Calculated properties

When FeS₂O₆ (P1̄) is calculated with r²SCAN+U, the cell volume per atom is 14.4 A^3/atom.
We ran DFT (r2SCAN) on IrAsS (Pca21) and found that its cell volume per atom is 16.4 A^3/atom.
We ran DFT (r2SCAN) on RbCd₁₃ (Fm3̄c) and found that its cell volume per atom is 23.9 A^3/atom.
We ran DFT (r2SCAN) on Hf₂TiO₆ (P4₂/mnm) and found that its cell volume per atom is 11.8 A^3/atom.
When Ge₂V₂O₇ (C2/c) is calculated with r²SCAN+U, the cell volume per atom is 12.7 A^3/atom.
When BaAl₂Cl₈ (P2/c) is calculated with r²SCAN+rVV10, the cell volume per atom is 29.5 A^3/atom.
When GaPSe₂S₂ (P1) is calculated with r²SCAN+rVV10, the cell volume per atom is 24.0 A^3/atom.
When YInO3 (P63/mmc) is calculated with DFT (r2SCAN), the cell volume per atom is 14.1 A^3/atom. Experiment gives YInO3 (P63cm) a volume of 13.86 Å³/atom (diffraction).
We ran DFT (r2SCAN) on AgIr(SO₄)₂ (C2/m) and found that its cell volume per atom is 12.6 A^3/atom.
We ran DFT (r2SCAN) on Ba₂MgO₃ (C2/c) and found that its cell volume per atom is 17.7 A^3/atom.
When LaYO₃ (Imma) is calculated with DFT (r2SCAN), the cell volume per atom is 15.5 A^3/atom.
We ran r²SCAN+rVV10 on Zr₂TiSe₆ (C2/m) and found that its cell volume per atom is 24.5 A^3/atom.
We ran DFT (r2SCAN) on BaB₂S₃O₁₃ (Pnma) and found that its cell volume per atom is 12.6 A^3/atom.
We ran DFT (r2SCAN) on Rh3Pb2Se2 (R-3m) and found that its cell volume per atom is 20.1 A^3/atom.
When Cu3AsO4 (I-42m) is calculated with DFT (r2SCAN), the cell volume per atom is 12.0 A^3/atom.
We ran DFT (r2SCAN) on Tb₃WO₆(BO₃) (P6₃) and found that its cell volume per atom is 11.9 A^3/atom.
When A15 V₃Co is calculated with DFT (r2SCAN), the cell volume per atom is 12.3 A^3/atom.
We ran r²SCAN+U on ScSnMoO₆ (P4₂nm) and found that its cell volume per atom is 11.8 A^3/atom.
We ran DFT (r2SCAN) on Zn₂VN₃ (Cmc2₁) and found that its cell volume per atom is 11.5 A^3/atom.
We ran DFT (r2SCAN) on CaTcO₃ (Pnma) and found that its cell volume per atom is 11.6 A^3/atom. In the lab, CaTcO3 (Pnma) shows a volume of 11.56 Å³/atom (293 K, diffraction).
When Gd₃AuO₆ (P1̄) is calculated with DFT (r2SCAN), the cell volume per atom is 14.1 A^3/atom. When it is measured, the volume is 14.15 Å³/atom (diffraction).
When VMoF6 (R-3) is calculated with r²SCAN+U, the cell volume per atom is 13.2 A^3/atom.
When Na₃SmBr₆ (R3̄) is calculated with r²SCAN+rVV10, the cell volume per atom is 31.0 A^3/atom.
We ran DFT (r2SCAN) on Cs2TlTaO4 (Imm2) and found that its cell volume per atom is 24.5 A^3/atom.